Calculated properties

## zinc-blende HgS, -1.2% [111] uniaxial strain
PET-OMat-S+D3(BJ) (machine-learned potential) results
average volume per atom: 25.8 Å3/atom
observed: unstrained HgS (F-43m): volume = 25.05 Å³/atom (diffraction)

## GdSn3 (space group P4/mmm)
LDA (VWN) results
density of states N(E) averaged over approximately EF ± 0.4 eV: 0.936 states/eV per atom
maximum atom-resolved spin moment: 6.858 Bohr magnetons

## LaAu6Si2 (space group P4/mmm), biaxially strained by -0.8% in the (001) plane
CHGNet 0.3.0 (machine-learned potential) results
average volume per atom: 19.2 Å3/atom

## Cr2AlC (space group R3m)
HSE06 results
Debye characteristic temperature from elastic data: 801.9 K
observed: Cr2AlC (211 MAX phase, P63/mmc): Debye temperature = 644 K (from elastic constants)

## Nb6Co7 μ phase
PBEsol results
density of states N(E) averaged over approximately EF ± 0.4 eV: 1.264 states/eV per atom
spin polarisation near the Fermi level: -2.25 %
maximum atom-resolved spin moment: 0.603 Bohr magnetons

## TiMoCo5Pt (space group Pmm2)
PET-OMat-S (machine-learned potential) results
bulk modulus B: 203 GPa

## Mg2Pt4B (space group Cmmm), biaxially strained by -3% in the (001) plane
HSE03 results
remark: doubtful: differences from other cells or methods may come from unequal k-meshes, smearings or other settings
density of states N(E) averaged over approximately EF ± 0.2 eV: 0.229 states/eV per atom

## PbNbS3 (space group Pm-3m)
rMS-RPBEl results
average volume per atom: 22.7 Å3/atom

## Ca3Au2AgTl3 (space group P-62m)
r2SCAN results
remark: doubtful
density of states N(E) averaged over approximately EF ± 0.2 eV: 0.517 states/eV per atom

## VRh7 (space group P-6m2), at the lattice parameters of VCo7
PBEsol+SOC results
density of states N(E) averaged over approximately EF ± 0.2 eV: 0.837 states/eV per atom

## CsMg3ZnPAs2 (space group Pmm2), (010)-plane biaxial strain: -1.5%, cell clamped out of plane
SCAN0 results
calculated electronic band gap: 2.52 eV

## Y2CuAgSe4 (space group C2/m), C2/m chemical order, 100% hetero-pairs
r2SCAN results
CBM effective mass: 0.51 mₑ

## MoPd4 (space group I4/m), biaxially strained by +3% in the (001) plane
TPSS results
density of states N(E) averaged over approximately EF ± 0.2 eV: 0.802 states/eV per atom

## MgCoNi2B (space group P4/mmm)
PET-OMat-S (machine-learned potential) results
bulk modulus B: 162 GPa

## Ga3AuO6 (space group P-1), at the lattice parameters of Sc3AuO6
HSE06 results
calculated electronic band gap: 2.91 eV

## GaAl4P5 (space group I-4m2)
vdW-DF-C09 results
remark: doubtful
CBM effective mass: 0.33 mₑ

## BeCd2SeTe2 (space group Imm2), at the lattice parameters of BeZn2SeTe2
HSE06 results
CBM effective mass: 0.38 mₑ

## NaCuCdS2 (space group P3m1), P = 1.5 GPa
HSE06 results
unit-cell edge length a: 3.967 Å
unit-cell parameter c: 7.245 Å
volumetric mass density: 4.424 g cm⁻³
avg. NN distance rNN: 2.507 Å
shortest Cd–neighbor distance in the first coordination shell: 2.524 Å
first-shell Cd bond distance (max.): 2.550 Å

## Cd5HgO6 (space group C2/m)
SevenNet-0 (machine-learned potential) results
average volume per atom: 13.9 Å3/atom

## CaO6Br2 (space group C2/c)
r2SCAN results
E_form: -0.72 eV per atom
observed: CaO6Br2 (phase not stated): formation enthalpy = -685.8 kJ/mol (298.15 K)

## Mg2RuH6 (space group Fm-3m), at 3 GPa
r2SCAN-L results
remark: doubtful
hole eff. mass (directional harmonic avg.): 7.600 mₑ

## TaNb3Pt2Si4 (space group Cm)
PBEsol results
average volume per atom: 15.1 Å3/atom

## MgPb2SnS4 (space group C2/m)
TM results
CBM effective mass: 0.26 mₑ

## Pt3Pd5 (space group I-4m2)
r2SCAN results
density of states N(E) averaged over approximately EF ± 0.2 eV: 1.798 states/eV per atom

## CdAu4As2 (space group R-3m)
r2SCAN results
remark: doubtful: it relaxed to a cell whose proportions differ from the given one's by over 8%
average volume per atom: 19.5 Å3/atom

## YRu3AlSn (space group P6/mmm)
HISS results
density of states N(E) averaged over approximately EF ± 0.4 eV: 0.496 states/eV per atom

## BeSe2 (space group Pnnm), P = 2 GPa
r2SCAN results
average volume per atom: 17.4 Å3/atom

## VMo2TaSe8 (space group P3m1), at the lattice parameters of VMo2TaS8
r2SCAN-L results
calculated electronic band gap: 0.00 eV

## PtB (space group R-3m)
LDA results
average volume per atom: 11.2 Å3/atom
observed: PtB (P63/mmc): volume = 9.91 Å³/atom (diffraction)

## YRu3Si2 (space group P6/mmm), +2% biaxial strain in the (10-10) plane
PBEsol results
density of states N(E) averaged over approximately EF ± 0.2 eV: 0.971 states/eV per atom
strain energy per atom: 12.18 meV/atom
average in-plane stress (σxx + σyy)/2 (tensile > 0): 5.976 GPa

## InGa2S3 (space group C2/m)
HSE06+D3(BJ) results
calculated Eg^dir: 2.131 eV

## NbIrGa5 (space group P4/mmm), at the lattice parameters of ZrIrGa5
LAK results
calculated electronic band gap: 0.00 eV